Calculated properties

Q: What does DFT (PBEsol) give for tetragonal LaVO4 in I41/amd (remark: without LO-TO splitting)?
A: The highest-frequency Γ mode without LO–TO splitting is 869 cm⁻¹.
Experiment gives LaVO4 (P21/c) a highest zone-centre phonon of 882 cm⁻¹ (single crystal, polarized Raman).

Q: What does DFT (PBEsol) give for rhombohedral In2SnS in #166 (remark: without LO-TO splitting)?
A: The highest-frequency Γ mode without LO–TO splitting is 137 cm⁻¹.

Task: estimate the DFT (PBEsol) result for HfAu2Al in P63/mmc (remark: without LO-TO splitting).
Answer: highest-frequency Γ mode without LO–TO splitting 293 cm⁻¹

Q: What does DFT (r2SCAN) give for trigonal Pb3HgS2Te2 in #156 (in the unit cell of Cd3HgS2Te2) (remark: without LO-TO splitting)?
A: The highest-frequency Γ mode without LO–TO splitting is 258 cm⁻¹.

Task: estimate the vdW-DF2 result for rhombohedral AlTe (aluminum monotelluride) in #166 (remark: without LO-TO splitting).
Answer: highest-frequency Γ mode without LO–TO splitting 417 cm⁻¹

Task: estimate the DFT (PBEsol) result for Ti2Ge2O7 in C2/m (remark: without LO-TO splitting).
Answer: highest-frequency Γ mode without LO–TO splitting 972 cm⁻¹

Q: What does DFT (PBEsol) give for orthorhombic AgCu2Sn in #38 (remark: without LO-TO splitting)?
A: The highest-frequency Γ mode without LO–TO splitting is 202 cm⁻¹.

Q: What does AM05 give for NaLiBe2As2 in P-3m1 (remark: without LO-TO splitting)?
A: The highest-frequency Γ mode without LO–TO splitting is 596 cm⁻¹.

Task: estimate the DFT (r2SCAN) result for ZnAl2Se4 in P-42m (remark: without LO-TO splitting).
Answer: highest-frequency Γ mode without LO–TO splitting 408 cm⁻¹

Q: What does PET-MAD-S 1.6 (machine-learned potential) give for tetragonal BaAgGa3 in #119 (remark: without LO-TO splitting)?
A: The highest-frequency Γ mode without LO–TO splitting is 167 cm⁻¹.

Q: What does DFT (PBEsol) give for tetragonal B7N5P2 in #119 (at 5 GPa) (remark: without LO-TO splitting)?
A: The highest-frequency Γ mode without LO–TO splitting is 1133 cm⁻¹.

Q: What does DFT (r2SCAN) give for tetragonal GaAl4Sb5 in #119 (remark: without LO-TO splitting)?
A: The highest-frequency Γ mode without LO–TO splitting is 342 cm⁻¹.

Q: What does DFT (PBEsol) give for Mg3Sc3Cu2 in P-62m (remark: without LO-TO splitting)?
A: The highest-frequency Γ mode without LO–TO splitting is 292 cm⁻¹.

Q: What does hybrid DFT (HSE06) give for tetragonal Mg2Zr2Hg in #139 (remark: without LO-TO splitting)?
A: The highest-frequency Γ mode without LO–TO splitting is 252 cm⁻¹.

Q: What does rVV10 give for trigonal Sn4S3SeTe4 in #156 (remark: without LO-TO splitting)?
A: The highest-frequency Γ mode without LO–TO splitting is 253 cm⁻¹.

Q: What does SevenNet-0 (machine-learned potential) give for triclinic Cu2InScSe3S in #1 (in the unit cell of Cu2InAlSe3S) (remark: without LO-TO splitting)?
A: The highest-frequency Γ mode without LO–TO splitting is 312 cm⁻¹.

Q: What does DFT (PBEsol) give for tetragonal LaTeI in #129 (remark: without LO-TO splitting)?
A: The highest-frequency Γ mode without LO–TO splitting is 148 cm⁻¹.

Task: estimate the MACE-MPA-0+D3(BJ) (machine-learned potential) result for rhombohedral aluminum carbide (strained +3.6% in shear between [0001] and [11-20]) (remark: without LO-TO splitting).
Answer: highest-frequency Γ mode without LO–TO splitting 796 cm⁻¹
Experimentally, Al4C3 (R-3m) has a highest zone-centre phonon of 864 cm⁻¹ (the highest of six Raman-active modes, at room temperature, by Raman spectroscopy, on a powder).

Q: What does DFT (r2SCAN) give for rhombohedral SrPbTe2 in #166 (remark: without LO-TO splitting)?
A: The highest-frequency Γ mode without LO–TO splitting is 125 cm⁻¹.

Task: estimate the MACE-MPA-0+D3(BJ) (machine-learned potential) result for orthorhombic AgNCO in #63 (-1% biaxial strain parallel to (100)) (remark: without LO-TO splitting).
Answer: highest-frequency Γ mode without LO–TO splitting 2047 cm⁻¹

Q: What does PET-OMat-S (machine-learned potential) give for MoCoRh5Al in Pmmm (remark: without LO-TO splitting)?
A: The highest-frequency Γ mode without LO–TO splitting is 273 cm⁻¹.

Task: estimate the HSE12s result for L12 PtPd3 in #221 (remark: without LO-TO splitting).
Answer: highest-frequency Γ mode without LO–TO splitting 221 cm⁻¹

Task: estimate the PET-OMat-S (machine-learned potential) result for rhombohedral In2BiTe in #166 (remark: without LO-TO splitting).
Answer: highest-frequency Γ mode without LO–TO splitting 100 cm⁻¹

Task: estimate the rVV10 result for rhombohedral ScGeSbTe4 in #160 (+3% biaxial strain parallel to (0001)) (remark: without LO-TO splitting).
Answer: highest-frequency Γ mode without LO–TO splitting 206 cm⁻¹

Q: What does DFT (r2SCAN) give for Cu5Ge in R32 (+1.6% biaxial strain in the (0001) plane) (remark: without LO-TO splitting)?
A: The highest-frequency Γ mode without LO–TO splitting is 245 cm⁻¹.

Task: estimate the DFT (r2SCAN) result for rhombohedral Ga3BP4 in #160 (ε_[0001] = +1%, uniaxial) (remark: without LO-TO splitting).
Answer: highest-frequency Γ mode without LO–TO splitting 713 cm⁻¹

Task: estimate the DFT (PBEsol) result for cubic ScNbRu4 in #216 (in the unit cell of ScNbCo4) (remark: without LO-TO splitting).
Answer: highest-frequency Γ mode without LO–TO splitting 484 cm⁻¹

Task: estimate the PET-MAD-S 1.6 (machine-learned potential) result for hexagonal RbZnSb in #187 (remark: without LO-TO splitting).
Answer: highest-frequency Γ mode without LO–TO splitting 204 cm⁻¹

Task: estimate the r2SCAN+D3(BJ) result for monoclinic ZrS2Br2 in #12 (+2% biaxial strain in (001), no Poisson relaxation) (remark: without LO-TO splitting).
Answer: highest-frequency Γ mode without LO–TO splitting 555 cm⁻¹

Q: What does DFT (PBEsol) give for VW2CN2 in Amm2 (remark: without LO-TO splitting)?
A: The highest-frequency Γ mode without LO–TO splitting is 699 cm⁻¹.

Q: What does optPBE-vdW give for monoclinic PtSSe in #12 (+1.2% biaxial strain parallel to (100)) (remark: without LO-TO splitting)?
A: The highest-frequency Γ mode without LO–TO splitting is 307 cm⁻¹.

Q: What does hybrid DFT (HSE06) give for tetragonal BaMg4Pb2Si in #123 (remark: without LO-TO splitting)?
A: The highest-frequency Γ mode without LO–TO splitting is 267 cm⁻¹.